MgGeN2 in I-42d by HSE06 -> calculated least direct gap 3.96 eV; vs observed: MgGeN2 (Pna21): band gap = 4.28 eV (film, optical transmittance)
WTeO5 in P2/c by HSE06 -> calculated least direct gap 3.85 eV
orthorhombic YP2O6F in I212121, #24 by HSE06 -> calculated least direct gap 7.41 eV
monoclinic Al2Ge2O7 in C2/m, #12 by HSE06 -> calculated least direct gap 5.48 eV, density 4.84 g/cm³, energy above competing phases 111 meV/atom
3R-ZrCl2 by HSE06+D3 -> calculated least direct gap 2.09 eV, density 4.41 g/cm³, energy above competing phases -111 meV/atom
Rb3AuSn4 in Imm2 by HSE06 -> calculated least direct gap 0.72 eV
rhombohedral Ag3VO4 in R3c, #161 by HSE06 -> calculated least direct gap 2.53 eV
tetragonal GePoO4 in I41/amd, #141 by HSE06 -> calculated least direct gap 4.78 eV
orthorhombic CsRbS in Pnma, #62 by HSE06 -> calculated least direct gap 3.32 eV
tetragonal CaSeO4 in I41/a, #88 by HSE06 -> calculated least direct gap 5.83 eV
PbSn4SiO4(PO4)2 in Iba2 by HSE06 -> calculated least direct gap 4.36 eV
rhombohedral NaPbF3 in R3c, #161 by r2SCAN -> calculated least direct gap 4.96 eV
BaNbO2N in P4mm by PBEsol -> calculated least direct gap 1.18 eV
triclinic PdAsP in P-1, #2 by HSE06 -> calculated least direct gap 1.01 eV
tetragonal Zn2PI in P-4m2, #115 by HSE06 -> calculated least direct gap 2.56 eV
chalcostibite-type CuSbSe2 by HSE06 -> calculated least direct gap 1.29 eV